First-principles data

Crystal; Symmetry; Case; Theory; Remark; Result; expt.
TaNbSb2O10; Pm; -; DFT-PBEsol; -; average volume per atom 13.7 A^3/atom; -
Ti4C3N; R-3m; +1.5% biaxial strain in the (0001) plane; DFT-PBE; -; "density of states within about 0.2 eV of the Fermi energy 0.201 states/eV per atom; E_strained − E_unstrained 7.822 meV atom⁻¹; mean in-plane normal stress in the tension-positive convention 8.384 GPa"; -
orthorhombic Hg4MgSSe4; Imm2; -; PET-MAD-S 1.6+D3(BJ) (machine-learned potential); -; "isotropic shear modulus μ (Hill approximation) 14.22 GPa; polycrystalline Young's modulus (Hill) 38.99 GPa"; -
orthorhombic SSeSn2; Amm2; under 1 GPa; rVV10; -; average volume per atom 26.1 A^3/atom; -
Mo2N; I41/amd; +1.2% biaxial strain in the (001) plane; DFT-PBEsol; -; "unit-cell edge length a 4.266 angstrom; unit cell dimension c 7.858 angstrom; density 9.562 g/cm3; ⟨dNN⟩ 2.063 angstrom; min. Mo–1NN distance 2.063 angstrom; longest Mo–X distance (X = first-shell neighbor) 2.135 angstrom"; "unstrained Mo2N (I41/amd): a = 4.2, c = 8 Å (diffraction); unstrained Mo2N (β, tetragonal, I41/amd): density = 9.3 g/cm³"
monoclinic In3Sn; Cm; -; BLYP; -; lowest optical phonon frequency at Γ (imaginary shown as negative) 21.69 cm^-1; -
rhombohedral Al2GaInO6; R3; -; DFT-PBEsol; doubtful; directionally averaged hole effective mass (harmonic mean) 1.681 mₑ; -
perovskite F3MnTl; -; uniaxial strain ∥ [001]: +2.25%, transverse dimensions constant; r2SCANh; -; largest atomic spin magnetic moment 4.616 μ_B; unstrained F3MnTl (cubic perovskite, Pm-3m): ordered moment = 4.9 μB (for Mn, 4.2 K, neutron diffraction)
GaInS2; -; sheet, uniaxially strained by -0.5% along a shortest lattice vector; GLLB-SC; doubtful; directionally averaged hole effective mass (harmonic mean) 3.601 mₑ; -
BaSrZrGeO6; F-43m; on the lattice of BaSrZrSnO6; DFT-PBEsol; -; electron effective mass m* 0.43 mₑ; -
tetragonal Ba2O6TiZr; P4mm; initial space group Cm; MACE-MPA-0 (machine-learned potential); -; energy relative to the P4mm phase 0.00 meV atom⁻¹; -
cubic VW; Pm-3m; -; PET-OMat-S (machine-learned potential); -; average volume per atom 14.7 A^3/atom; -
rhombohedral BiFeO3; R3c; without spin polarization; DFT-r2SCAN; doubtful: it includes the strain energy of another functional's geometry; E − EFM (reference started ferromagnetic) 976.3 meV per Fe atom; -
CuCdZn4O6; Cm; -; DFT-PBE; -; net magnetic moment μ 0.08 Bohr magnetons per atom; -
InGa4Al3Sb8; R3m; +2.4% biaxial strain in the (10-10) plane; PET-MAD-S 1.6 (machine-learned potential); -; average volume per atom 30.9 A^3/atom; -
C54 Si2Ti; -; (001) plane strained biaxially by -1%; BLYP; -; "density of states within about 0.2 eV of the Fermi energy 0.390 states/eV per atom; E_strained − E_unstrained 2.529 meV atom⁻¹; mean in-plane normal stress in the tension-positive convention -2.661 GPa"; -